Computed values

Hg$_{6}$SSe$_{2}$Te$_{3}$ (P3m1, No. 156) by GGA-PBEsol (remark: doubtful) -> lattice constant c 21.81 Å
EuCdZnP$_{2}$ (P3m1, No. 156), (11$\bar{2}$0) in-plane biaxial strain of +3% by PW91 -> magnetic moment 1.40 μB/atom
K6PAs (P-6m2) by PBE+D3(BJ) (remark: doubtful: the gap is so narrow that the bands may be inverted) -> electron effective mass 0.11 m_e
ordered Hf$_{0.5}$Zr$_{0.5}$Si$_{0.75}$Ge$_{0.25}$ (Pm, No. 6), (001) in-plane biaxial strain of -2.4% by PET-MAD-S 1.6 (machine-learned potential) -> volume 17.1 Å³/atom
cubic barium titanium oxide (Pm$\bar{3}$m, No. 221) by GLLB-SC -> electron effective mass 0.74 m_e [experiment: BaTiO3 (P4mm): electron mass 6.5 m_e (n-type)]
ordered W$_{0.5}$Mo$_{0.5}$Se$_{1.75}$Te$_{0.25}$ (Pm, No. 6), (001) in-plane biaxial strain of +1% by PET-OMAD-S+D3(BJ) (machine-learned potential) -> energy relative to the unstrained cell 2.727 meV/atom, mean in-plane stress, positive in tension 2.235 GPa
La$_{2}$CoTiO$_{6}$ (P4/mmm, No. 123) by CHGNet 0.3.0 (machine-learned potential) (remark: without LO-TO splitting) -> highest zone-center phonon 610 cm-1
InGa4AlN6 (Cm) by PET-OMat-S (machine-learned potential) -> volume 12.2 Å³/atom
LiNbO3-type ZnTiO3 (R3c), +1.5% uniaxial strain along [1-100] by rigid-ion Morse (force field) -> energy relative to the unstrained cell 1.947 meV/atom, uniaxial stress, positive in tension 4.087 GPa
zirconium silicon telluride (P4/nmm, No. 129), uniaxial strain ε = -1% along [110] by PBE+D3(BJ) -> energy relative to the unstrained cell 1.380 meV/atom, uniaxial stress, positive in tension -2.089 GPa
CaMnSO$_{2}$ (P4/mmm, No. 123) by revTPSS -> magnetic moment 0.00 μB/atom
cubic perovskite PbSnO3 (Pm-3m) by GGA-PBE -> electron effective mass 0.23 m_e
ordered Hf$_{0.75}$Ti$_{0.25}$S$_{2}$ (P2/m, No. 10), in the Hf$_{3}$ZrS$_{8}$ lattice by WC (remark: doubtful) -> electron effective mass 0.75 m_e
IrPt$_{2}$TiSi$_{4}$ (Pm, No. 6) by GGA-PBE -> mean distance from the Ti site to its 10 nearest neighbours 2.712 Å
magnesium germanium nitride (R$\bar{3}$m, No. 166) by GGA-PBE -> mean electronic relative permittivity 6.123, long-wavelength refractive index (mean over directions) 2.474, birefringence (extraordinary less ordinary index) -0.197
Sr3Ni2O5 (Immm), -2.4% biaxial strain in the (100) plane by vdW-DF2 -> largest spin moment on one atom 0.350 μB, energy relative to the unstrained cell 13.77 meV/atom, mean in-plane stress, positive in tension -6.648 GPa
delta′-niobium mononitride, (10$\bar{1}$0) in-plane biaxial strain of -3% by revPBE -> density of states within about 0.2 eV of the Fermi level 0.200 states/eV per atom, mean Fermi velocity 5.277 10⁵ m/s
ordered Sn$_{0.5}$Ge$_{0.5}$O$_{2}$ (Pmn2$_{1}$, No. 31) by GGA-PBEsol -> volume 10.8 Å³/atom
Nb$_{2}$Cr$_{2}$CN (P4mm, No. 99), uniaxial strain ε = -3% along [100] by PET-OMat-S (machine-learned potential) -> energy relative to the unstrained cell 10.16 meV/atom, uniaxial stress, positive in tension -9.830 GPa
PtNi$_{3}$Si$_{4}$ (Pm, No. 6), uniaxial strain ε = +3% along [010] by GGA-PBEsol -> density of states within about 0.2 eV of the Fermi level 0.284 states/eV per atom
MnCoPt (I4mm, No. 107) by GGA-PBE -> density of states within about 0.4 eV of the Fermi level 1.064 states/eV per atom, largest spin moment on one atom 3.238 μB
AgAu$_{3}$C$_{8}$ (Amm2, No. 38), in the AgAu$_{3}$O$_{8}$ lattice by rev-vdW-DF2 -> density of states within about 0.4 eV of the Fermi level 0.452 states/eV per atom
MnBr2 (C2/m), +1.6% biaxial strain in the (001) plane, other dimensions held by MS2 (remark: doubtful) -> hole mass (harmonic mean over directions) 1.472 m_e
Ga4NPAs2 (R3m) by r²SCAN (remark: doubtful: it includes the strain energy of another functional's geometry) -> formation energy -0.28 eV/atom
cadmium telluride by r²SCAN -> hole mass (harmonic mean over directions) 0.206 m_e, melting point 1289 K [experiment: hole mass 0.72 mₑ (of the heavy hole), melting point 1105 °C (zincblende)]
HfSnS$_{2}$Se$_{2}$ (P3m1, No. 156) by GGA-PBEsol -> calculated band gap 0.46 eV
TlAuNP (R3m), at 3 GPa by GGA-PBEsol -> lattice constant a 3.551 Å, lattice constant c 20.48 Å, density 9.942 g/cm³, mean distance to the nearest neighbour 2.207 Å, mean distance from the Au site to its 4 nearest neighbours 2.190 Å
ordered In$_{0.5}$Ga$_{0.5}$S, free-standing 2D crystal by GGA-PBE -> mean in-plane Young's modulus of the sheet 61.44 N/m
TaNbC (P3m1), +4.5% biaxial strain in the (10-10) plane, other dimensions held by RPBE -> energy relative to the unstrained cell 89.41 meV/atom, mean in-plane stress, positive in tension 19.92 GPa
ZrCrMnOs (I$\bar{4}$m2, No. 119) by GGA-PBE -> volume 14.7 Å³/atom
ordered PbHf$_{0.5}$Ti$_{0.5}$O$_{3}$ (Amm2, No. 38) by GGA-PBE (remark: doubtful) -> lattice constant b 8.059 Å, mean distance from the Hf site to its 5 nearest neighbours 2.063 Å
Ba$_{3}$Ti$_{2}$SnO$_{9}$ (Cmmm, No. 65), (001) in-plane biaxial strain of -2% by r²SCAN -> calculated band gap 2.66 eV